Simulation summary

Within DFT (PBEsol), orthorhombic potassium trisulfide [Cmc2<sub>1</sub>, orthorhombic] is found to have a low-frequency dielectric constant of 8.

cubic Al<sub>4</sub>Sb<sub>3</sub>P [P-43m, cubic] (uniaxial [111] strain of +2%) was studied in DFT (PBEsol), where its minimum optical phonon frequency ω<sub>min</sub> at the Γ point (imaginary modes negative) equals 66.58 cm⁻¹.

tetragonal TaNb<sub>2</sub>P<sub>3</sub> [I4/mmm, tetragonal] (at a pressure of 4 GPa) was studied in DFT (PBEsol), where its electronic DOS in a window of about ±0.2 eV centered on the Fermi energy equals 0.731 states/eV per atom.

Within PET-OMat-S (machine-learned potential), ScCo6InN2 [P4/mmm] (-3% biaxial strain in the (001) plane) is found to have a mean atomic volume of 11 A^3/atom.

Within DFT (PBEsol), rhombohedral cesium hexafluoroniobate [R-3, rhombohedral] (uniaxial [0001] strain of -0.5%) is found to have an a-axis length of 7.985 Å, a c of 8.093 Å, a mass per unit volume of 3.788 g/cm3, an average nearest-neighbor distance of 2.056 Å, a shortest Nb–X distance (X in the first shell) of 1.905 Å and a longest Nb–X distance (X = first-shell neighbor) of 1.905 Å. As measured, unstrained CsNbF6 (R-3) has a = 7.866, c = 8.162 Å (diffraction).

Within DFT (PBEsol), orthorhombic Hg<sub>3</sub>S<sub>2</sub>Se [Imm2, orthorhombic] (remark: doubtful) is found to have a G<sub>VRH</sub> of 14.96 GPa, an aggregate Young's modulus Y (VRH) of 41.29 GPa, a Hill-averaged Poisson ratio of 0.380, a v<sub>L</sub> (polycrystal) of 3.146 km s⁻¹, a transverse wave speed c<sub>T</sub> in a polycrystalline solid of 1.386 km s⁻¹ and a Debye temperature Θ<sub>D</sub> from the average sound velocity of 156.3 K.

Within DFT (PBE), Ti2PdPtGeSi [Pmm2] is found to have an a-axis length of 4.187 Å, a unit cell dimension b of 4.196 Å, a c of 5.934 Å, a mass per unit volume of 7.932 g/cm3 and an average nearest-neighbor distance of 2.555 Å.

Within MACE-MPA-0 (machine-learned potential), monoclinic HfGeSi<sub>2</sub>O<sub>8</sub> [P2, monoclinic] is found to have a mean atomic volume of 11 A^3/atom.

monoclinic Y<sub>2</sub>TaNbO<sub>8</sub> [P2, monoclinic] (uniaxial [010] strain of -1.5%) was studied in SevenNet-0 (machine-learned potential), where its strain energy per atom equals 1.062 meV/atom and its longitudinal stress in uniaxial tension (+) or compression (−) equals -1.813 GPa.

Within DFT (PBE), ZrHfN2 [Pmmn] (-2.25% uniaxial strain along [010]) is found to have a mean atomic volume of 12 A^3/atom.

Within DFT (PBEsol), cubic CsMoF<sub>3</sub> [Pm-3m, cubic] is found to have a net magnetization of 0.8 μB/atom.

trigonal Al<sub>4</sub>ZrC<sub>4</sub> [P-3m1, trigonal] (shear strain of +3% between the [11-20] and [0001] directions) was studied in r2SCAN meta-GGA, where its electronic DOS in a window of about ±0.4 eV centered on the Fermi energy equals 0.104 states/eV per atom, its strain energy per atom equals 4.110 meV/atom and its shearing stress equals 3.756 GPa.